RuNi$_3$Ge$_3$Si [Pm, monoclinic], (001) biaxial strain, ε = -2.4% | r2SCAN+rVV10 | DOS near E$_F$ (about ±0.2 eV): 0.222 states/eV per atom
CsRbSnBr2Cl4 [I-4m2], +3% shear strain between [100] and [001] | PBE | average nearest-neighbor distance: 2.801 Å | minimum distance from Cl to its nearest neighbors: 2.485 Å | d$_{max}$ from Cl to its first coordination shell: 2.485 Å
cubic Na$_2$MoO$_4$ | PBE (remark: without LO-TO splitting) | highest-frequency Γ mode without LO–TO splitting: 869 1/cm; vs experimental value: highest zone-centre phonon 888 cm⁻¹ (cubic spinel, powder, 300 K, Raman spectroscopy)
Y2Cr17C3 [R-3m] | PBE | mean atomic volume: 13 Å^3/atom
InAl$_2$ [I4/mmm, tetragonal] | PBE+D3(BJ) | DOS near E$_F$ (about ±0.2 eV): 0.415 states/eV per atom | average electron speed at the Fermi level: 12.16 10⁵ m/s
ordered Mg$_{0.25}$Zn$_{0.75}$O [P3m1, trigonal] | LDA (remark: doubtful: it includes the strain energy of another functional's geometry) | formation energy per atom: -2.0 eV/atom
Ni2GeSi [Pmn21], -1.2% uniaxial strain along [100] | PBE | calculated energy band gap: 0.0 eV
AgTiAl$_2$ [P$\bar{6}$m2, hexagonal], at the lattice parameters of AgCuAl$_2$ | PBEsol | DOS near E$_F$ (about ±0.2 eV): 0.533 states/eV per atom | average electron speed at the Fermi level: 3.907 10⁵ m/s
WMoSi$_2$C$_4$ [P3m1, trigonal], (0001) biaxial strain, ε = -0.5% | PBEsol | ε$_⊥$ (normal to the (0001) plane): 0.303 %
fcc Co | PBEsol | elastic stiffness coefficient c$_{12}$: 192.3 GPa | elastic stiffness coefficient c$_{44}$: 166.3 GPa | maximum spin magnetic moment on a single atom: 1.728 Bohr magnetons | VRH Poisson's ratio: 0.288 | v$_L$ (polycrystal): 6.499 km/s | shear sound speed (polycrystalline): 3.545 km/s; vs experimental value: C12 160 GPa (298 K), C44 92 GPa (298 K), Poisson's ratio 0.337 (β (fcc), 298 K); Co (P63/mmc): longitudinal speed of sound 5.73 km/s (298 K), transverse speed of sound 3.1 km/s (293 K); Co (cubic close-packed (fcc), nanocrystalline, Fm-3m): ordered moment 1.8 μB (film, 21.6 nm, for Co, 300 K, SQUID magnetometry)
Ga$_3$Al$_2$NAs$_4$ [R3m, rhombohedral] | GFN1-xTB (tight binding) | lowest ω$_{opt}$(Γ) (< 0 if imaginary): 33.54 1/cm
La2TaNbN4 [P-6m2] | PBEsol | calculated energy band gap: 0.0 eV
ZrTa$_2$C$_3$ [P$\bar{3}$m1, trigonal], ε$_{biax}$ = +3.6% in the (0001) plane, all other strains zero | PET-OMat-S (machine-learned potential) | strain energy per atom: 57.65 meV atom⁻¹ | half-trace of the in-plane stress tensor (compression negative): 20.29 GPa
PbSb$_2$O$_6$ [P$\bar{3}$1m, trigonal] | PBEsol | ε(0): 16
Sr2TiMoO6 [I4/m] | r2SCAN | total magnetic moment per atom: 0.2 μB/atom
InAlO3 [Cm] | MACE-MPA-0 (machine-learned potential) | G$_{VRH}$: 39.03 GPa | VRH Young's modulus: 102.1 GPa | VRH Poisson's ratio: 0.308 | v$_L$ (polycrystal): 5.133 km/s | shear sound speed (polycrystalline): 2.702 km/s | elastic-constant Debye temperature T$_D$: 395.2 K
Rb2PbSnBr6 [P4/mmm] | revPBE+D3(BJ) | mean atomic volume: 41 Å^3/atom
SnPt$_2$S$_2$Te$_3$Se, 2D form, uniaxial Δa/a$_0$ = +2.4% at fixed transverse dimensions, with a the shortest lattice vector | r2SCAN+rVV10 | calculated energy band gap: 1.4 eV
LaNi$_2$Si$_2$ [I4/mmm, tetragonal] | PBE (remark: without LO-TO splitting) | highest-frequency Γ mode without LO–TO splitting: 324 1/cm
AlSbO4 [P3121] | MACE-MPA-0+D3(BJ) (machine-learned potential) | formation energy per atom: -2.1 eV/atom
Ba$_2$SnTiO$_6$ [P4/mmm, tetragonal], (001) biaxial strain, ε = +1.5% | PBE | mean atomic volume: 14 Å^3/atom
RbKLa$_2$S$_4$ [C2/m, monoclinic] | PET-OMat-S+D3(BJ) (machine-learned potential) | formation energy per atom: -2.0 eV/atom
ordered Si$_{0.5}$Ge$_{0.5}$ [P$\bar{6}$m2, hexagonal] | SCAN | calculated energy band gap: 0.3 eV; vs experimental value: Si0.5Ge0.5 (alloy, amorphous): optical gap 1.45 eV (film, hydrogenated a-Si,Ge:H, about 50 at.% Ge, glow discharge, Tauc plot)
Al$_3$Ga$_3$WO$_{12}$ [R3, rhombohedral], external pressure of 3 GPa | PBEsol | volume change: -1.323 %
ZrWMo$_2$N$_4$ [P$\bar{3}$m1, trigonal] | PBE | formation energy per atom: -0.6 eV/atom
Sr2HfTiO6 [Pmm2], +1.5% biaxial strain in the (010) plane | PBEsol | electron effective mass: 1.99 m_0
CeY [R$\bar{3}$m, rhombohedral] | PET-OMat-S (machine-learned potential) | elastic stiffness coefficient c$_{44}$: 20.88 GPa | VRH Poisson's ratio: 0.222 | v$_L$ (polycrystal): 3.196 km/s | shear sound speed (polycrystalline): 1.910 km/s | elastic-constant Debye temperature T$_D$: 200.4 K
ZrTi$_2$VSi$_4$ [Pmm2, orthorhombic], external pressure of 16 GPa | PBEsol | d$_{max}$ from Zr to its first coordination shell: 2.775 Å | volume change: -11.30 %
Y2ScAlO6 [P4/mmm] | PBE | mean atomic volume: 12 Å^3/atom
tetragonal PbTiO3 [P4mm] | HSE06 | calculated smallest valence-to-conduction band gap at the same k-point: 3.465 eV
Ge$_3$C$_5$ [P$\bar{4}$3m, cubic] | LAK | m$_h$* (harmonic average over directions): 0.405 m_0
Zn$_4$GeS$_6$ [Cc, monoclinic] | PBEsol | mean distance d$_{avg}$ of the 4 nearest atoms from the Ge site: 2.172 Å